DFT results

Compound & Space group & System & Functional & Remark & Result & measured \\
\hline
Cr$_3$Sn & #223 & - & HSE06 & - & calculated band-gap energy 0.00 eV & - \\
Pt$_2$Si & #194 & - & SCAN & - & mean density of states in a window of roughly ±0.2 eV centred on E$_F$ 0.325 states/eV per atom & - \\
Ca$_3$CoC$_4$ & #12 & - & PBEsol & without LO-TO splitting & highest phonon wavenumber at q = 0 (without LO–TO splitting) 1625 cm-1 & - \\
CdGaSbS & #160 & biaxial ε$_∥$ = +3%, (11$\bar{2}$0) plane & r²SCAN & doubtful: the gap is so narrow that the bands may be crossed or inverted & calculated direct gap E$_g$,dir 0.068 eV & - \\
Ba2CuAuAs2 & C2/m & - & MACE-MPA-0 (machine-learned potential) & - & cell volume per atom 27.0 A^3/atom & - \\
C$_{12}$H$_4$I$_4$O$_2$S$_4$ & #2 & - & r2SCAN+D3(BJ) & - & cell volume per atom 16.9 A^3/atom & volume 17.76 Å³/atom (300 K, diffraction) \\
AsS & #15 & at 3 GPa & HSE06+D3 & - & calculated band-gap energy 2.02 eV & AsS (P21/c) at ambient pressure: band gap 2.4 eV (single crystal, photoconductivity threshold) \\
C12H8AgN5O3 & C2 & at a pressure of 1.5 GPa & HSE06+D3(BJ) & - & calculated band-gap energy 3.15 eV & - \\
pyrite-type SnO2 & Pa-3 & +2.25% shear strain between [110] and [001] & HSE06 & - & calculated direct gap E$_g$,dir 2.695 eV; strain energy 2.188 meV atom⁻¹; shear stress 2.814 GPa & unstrained SnO2 (P42/mnm): band gap 3.5 eV (approximate) \\
BaF2 & P4/nmm & - & WC & - & calculated band-gap energy 6.44 eV & BaF2 (Fm-3m): band gap 10.6 eV \\
TiCu$_3$Al & #63 & - & EAM (force field) & - & cell volume per atom 14.1 A^3/atom & - \\
Mg$_2$ScTiIr$_2$Zn$_2$ & #115 & in the Mg$_2$TiVIr$_2$Zn$_2$ lattice & PBEsol & - & K$_0$ 174 GPa & - \\
PdTl2F6 & P-3m1 & - & PBEsol & - & cell volume per atom 15.6 A^3/atom & - \\
CdPbMg$_2$O$_4$ & #25 & - & LDA & - & calculated band-gap energy 1.11 eV & - \\
Co$_3$Ni & #139 & ε_[110] = -1%, uniaxial & PBEsol+DMFT & - & calculated band-gap energy 0.00 eV & - \\
ScRhIn5 & P4/mmm & - & PET-MAD-S 1.6 (machine-learned potential) & - & K$_0$ 71 GPa & - \\
Co$_2$Pd$_2$Ni$_3$ & #8 & +1.5% [010]/[100] shear strain & r²SCAN & - & mean density of states in a window of roughly ±0.2 eV centred on E$_F$ 0.885 states/eV per atom; spin polarization around the Fermi energy -72.41 %; maximum site-projected spin moment 2.072 μ_B & - \\
Hf3PtS6Se2 & P3m1 & - & MACE-MPA-0 (machine-learned potential) & doubtful: it includes the strain energy of another functional's geometry & E$_{form}$ -1.24 eV/atom & - \\
ordered MnS$_{0.5}$Te$_{0.5}$ & #26 & - & r²SCAN & - & calculated band-gap energy 0.70 eV & - \\
Se & #67 & at 3 GPa & r2SCAN+D3(BJ) & - & cell volume per atom 25.8 A^3/atom & Se (P21/c) at ambient pressure: volume 30.13 Å³/atom (diffraction) \\
LiAlO$_2$ & #160 & - & PBEsol & - & 50th-percentile optical transition energy 9.719 eV & - \\
ZnGa$_3$ & #123 & ε_[110] = +1%, uniaxial & PBEsol & doubtful & strain energy 0.405 meV atom⁻¹ & - \\
CoPtSi2 & Pmc21 & - & HISS & without LO-TO splitting & highest phonon wavenumber at q = 0 (without LO–TO splitting) 476 cm-1 & - \\
Co$_4$Pt$_3$Ni & #71 & - & r2SCAN-L & - & net magnetic moment μ 1.16 Bohr magnetons per atom & - \\